| formula | symmetry | system | theory | remark | result | measured |
|---|---|---|---|---|---|---|
| Lu₂O₂S | P3̄m1, No. 164 | - | DD-PBE0+SOC | - | calculated widest band gap in the vicinity of the Fermi level 4.453 eV; calculated gap between the highest occupied and lowest unoccupied levels 4.453 eV | band gap = 4.48 eV (powder, diffuse reflectance) |
| CoCrTi₂ | P4/mmm, No. 123 | neutral antisite titanium on the cobalt sublattice, 32-atom supercell | DFT-r2SCAN | - | average outward relaxation of the first-neighbor shell around the defect 0.075 angstrom; maximum host-atom displacement Δr_max 0.100 angstrom | - |
| InPd₂Sr₅ | Fmmm, No. 69 | barium dopant on a strontium site (3-fold site), 1 out of 20 | DFT-r2SCAN | - | unit-cell parameter a 11.85 angstrom; length of lattice vector b 11.88 angstrom; c 15.48 angstrom; average distance from the dopant site to its 3 nearest neighbors 3.280 angstrom; relative change in volume per atom 0.776 % | - |
| Ag₂SbTe₂Se | Cmc2₁, No. 36 | (010) facet, 10.8 Å thin film | DFT-HSE06 | - | calculated VBM–CBM gap 0.00 eV | - |
| AlB₂ | - | (101̄1)-oriented film, ~10 Å thick, outermost Al replaced by Ti | PBEsol+DMFT | - | long-time d-shell moment in the paramagnet (maximum over sites) 0.211 μ_B; maximum instantaneous local moment of a d shell 1.548 μ_B; quasiparticle mass enhancement 1/Z 1.148 | - |
| PtRh₃Sr₂ | R3̄m, No. 166 | - | DFT-PBEsol | - | electronic density of states near the Fermi level (within about 0.4 eV) 0.930 states/eV per atom | - |
| PdRhSrP₂ | I4̄m2, No. 119 | lithium dopant on a palladium site, 1 out of 5 | DFT-r2SCAN | - | unit-cell parameter a 4.165 angstrom; c 9.825 angstrom; average distance from the dopant site to its 4 nearest neighbors 2.466 angstrom; relative change in volume per atom -0.049 % | - |
| Ga₇Zr₃ | C2/m, No. 12 | (110) facet, 7.7 Å thin film | WC | doubtful: it includes the strain energy of another functional's geometry | surface energy γ 1.53 J/m^2 | - |